DFT results

BEEF-vdW predicts that Pd2Pt2Ge [Pm] has a volume of 16.7 Å³/atom.
revTPSS predicts that the silver gallium telluride AgGaTe2 [P3m1] has a computed band gap of 0.00 eV. Measurements on AgGaTe2 (I-42d) find a band gap of 1.32 eV.
SevenNet-0 (machine-learned potential) gives Ca4AuCu [I422] (+2% biaxial strain in the (001) plane) an energy relative to the unstrained cell of 4.329 meV/atom and a mean in-plane stress, positive in tension of 1.155 GPa.
r²SCAN gives Cd2HgAsI3 [Pm] a mean distance from Cd to its 4 nearest neighbours of 2.814 Å.
PET-OMat-S (machine-learned potential) predicts that Pt3CuAl2 intermetallic [P3m1] has an elastic constant C44 of 15.02 GPa, a Poisson's ratio (Hill average) of 0.429, a longitudinal speed of sound in a polycrystal of 3.794 km/s, a transverse speed of sound in a polycrystal of 1.335 km/s and an elastic Debye temperature of 183.3 K.
rVV10 predicts that GaSeH [P1] has a computed smallest direct gap of 1.437 eV.
HSE06 gives PtCd5 intermetallic [P-62m] (remark: doubtful: it includes the strain energy of another functional's geometry) a formation energy of -0.20 eV/atom.
BEEF-vdW gives ordered Ba0.75Ca0.25 [Pm-3m] (lattice parameters set to Ba3Sr values) a density of states within about 0.2 eV of the Fermi level of 1.885 states/eV per atom and a mean Fermi velocity of 1.767 10⁵ m/s.